Compound; Symmetry; System; Functional; Remark; Result; expt.
bismuth orthoarsenate; Pbcn; -; HSE06; -; heat of formation -1.3 eV/atom; BiAsO4 (phase not stated): formation enthalpy -795.21 kJ/mol (298.15 K)
orthorhombic divanadium pentoxide; Pmmn; -1.5% biaxial strain parallel to (100); r²SCAN; -; theoretical smallest direct gap 2.382 eV; unstrained V2O5 (Pmmn): smallest direct gap 2.3 eV (powder, diffuse reflectance)
HfTiNi3W; R3m; -; HSE06; -; heat of formation -0.1 eV/atom; -
Cs2RuBr6; Fm-3m; -; LAK; -; largest single-site spin moment (m_max) 1.499 Bohr magnetons; -
Sc6TaNbO2; Fm-3m; -; HSE12s; -; near-Fermi-level density of states (DOS, window half-width ≈ 0.2 eV) 1.028 states/eV per atom; -
wurtzite magnesium selenide; -; -3% biaxial strain parallel to (10-10); PBEsol+D3(BJ)+SOC; without LO-TO splitting; top zone-centre optical mode 309 cm-1; -
RaSnF6; R-3; -; r2SCAN+D3(BJ); without LO-TO splitting; top zone-centre optical mode 574 cm-1; -
NaZn2AlS4; I-42m; -; r²SCAN; -; heat of formation -1.2 eV/atom; -
GaAl3N2Sb2; P3m1; -; PET-OMat-S (machine-learned potential); -; mean atomic volume 18 Å³ per atom; -
TaNbPd2; P4mm; on the lattice of TaVPd2; GGA-PBEsol; -; lowest zone-centre optic mode frequency (negative when imaginary) 149.6 cm-1; -
ZrTiV2S8; C2/m; -; OFR2; -; "near-Fermi-level density of states (DOS, window half-width ≈ 0.4 eV) 0.444 states/eV per atom; degree of spin polarisation around EF 76.47 %; largest single-site spin moment (m_max) 1.093 Bohr magnetons"; -
Y2NbVO8; I-4; -; PET-OMat-S (machine-learned potential); doubtful: the cell and its end members may not have kept one structure; formation energy referenced to the I41/a phases of YNbO4 and YVO4 3.260 meV per atom; -
RbScGeCl6; P312; -0.75% biaxial strain parallel to (10-10); HSE06; doubtful: two programs disagree under PBEsol; lattice constant c 7.211 angstrom; -
NiIn2; Fm-3m; +1% biaxial strain parallel to (001); WC; -; lowest zone-centre optic mode frequency (negative when imaginary) 144.2 cm-1; -
BaMg2O3; Immm; -1.5% biaxial strain parallel to (010); HSE06+BSE; -; "exciton binding energy (lowest direct state) 0.546 eV; refractive index at 589 nm including excitonic effects 2.013"; -
elemental silicon-III; -; +0.5% biaxial strain parallel to (111); GGA-PBEsol; -; theoretical energy gap 0.0 eV; unstrained Si (Ia-3): band gap 0.03 eV (far-infrared transmission)